{"compound": "cubic WMn", "space_group": "Pm-3m, cubic", "method": "r2SCAN", "maximum local magnetic moment [μ_B]": 2.24, "μ_0M_s [T]": 0.57, "modulus of the electron spin polarization P(EF) [%]": 62, "energy change from FM to the most stable non-FM ordering [meV per magnetic atom]": 39}
{"compound": "tetragonal Ba2CuOsO6", "space_group": "I4/mmm, tetragonal", "method": "r2SCAN", "theoretical density [g/cm^3]": 7.78, "energy above the convex hull of competing phases [meV atom⁻¹]": 13, "crystal binding energy relative to isolated atoms [eV/atom]": 5.23, "DOS(EF) [per eV per atom]": 0.60}
{"compound": "cubic Cr23C6", "space_group": "Fm-3m, cubic", "method": "PBEsol", "atomic volume [Å³ per atom]": 9.8, "expt.": "volume = 10.41 Å³/atom (diffraction)"}
{"compound": "monoclinic Zr2NiAs", "space_group": "P21/m, monoclinic", "method": "r2SCAN", "energy release (−ΔE) on reactive uptake of H2 [eV per molecule]": 1.20, "first-step H2 uptake by mass [%]": 0.53}